Calculated properties

crystal	space group	case	method	remark	calculated energy gap [eV]	experiment
chalcopyrite GaLiTe<sub>2</sub>	-	r2SCAN+rVV10 optimized structure	r2SCANh	-	2.6	band gap = 2.41 eV (chalcopyrite, single crystal, 298 K)
hexagonal Fe<sub>12</sub>PbO<sub>19</sub>	#194	geometry optimized at the r²SCAN+U level	PBE0	-	3.5	band gap = 2.3 eV (n-type electrode)
bixbyite Y<sub>2</sub>O<sub>3</sub>	-	at the r2SCAN geometry	G0W0@PBE	-	6.0	band gap = 5.6 eV (approximate value)
rock-salt AgF	-	-	HSEsol	-	1.1	band gap = 2.8 eV (4.8 K)
monoclinic BaKB<sub>5</sub>O<sub>9</sub>	#14	at the r2SCAN geometry	HISS	-	7.6	-
monoclinic CdNa<sub>2</sub>Ge<sub>2</sub>Se<sub>6</sub>	#9	-	revPBE	it relaxed far from the starting structure	1.6	-
defect chalcopyrite In<sub>2</sub>HgTe<sub>4</sub>	-	r2SCAN+rVV10 optimized structure	r2SCANh	-	1.4	band gap = 0.86 eV (defect chalcopyrite, 298 K, structure assignment uncertain)
orthorhombic ScSI	#59	r2SCAN+rVV10 optimized structure	an optimally tuned hybrid with spin-orbit coupling	-	3.5	-
LiLuF4	I41/a	-	vdW-DF2	-	7.2	band gap = 10.4 eV (scheelite, single crystal)
orthorhombic HgBaS<sub>2</sub>	#26	-	HSE06	-	2.0	-
permingeatite (Cu<sub>3</sub>SbSe<sub>4</sub>)	-	-	r2SCAN	-	0.0	band gap = 0.3 eV (direct, approximate)
K2Te	Fm-3m	on the r2SCAN+rVV10 structure	DD-r2SCANH with spin-orbit coupling	-	3.9	-
green phase CuYb<sub>2</sub>BaO<sub>5</sub>	-	-	r2SCAN+U	-	0.7	-
Sm2O3	C2/m	on the r2SCAN structure	G0W0@r2SCAN	4f levels left out	5.9	Sm2O3 (B-form, C2/m): optical gap = 5.04 eV (film, 298 K, UV absorption edge)
double perovskite WNiBa<sub>2</sub>O<sub>6</sub>	-	-	HSE06, corrected for spin-orbit coupling	-	4.6	band gap = 3.2 eV (powder, UV-visible diffuse reflectance)
trigonal In<sub>2</sub>Zn<sub>3</sub>S<sub>6</sub>	#156	r2SCAN+rVV10 optimized structure	PBEsol-1/2	-	0.4	optical gap = 2.74 eV (extrapolated as for an indirect gap, at room temperature, by diffuse reflectance, on a powder)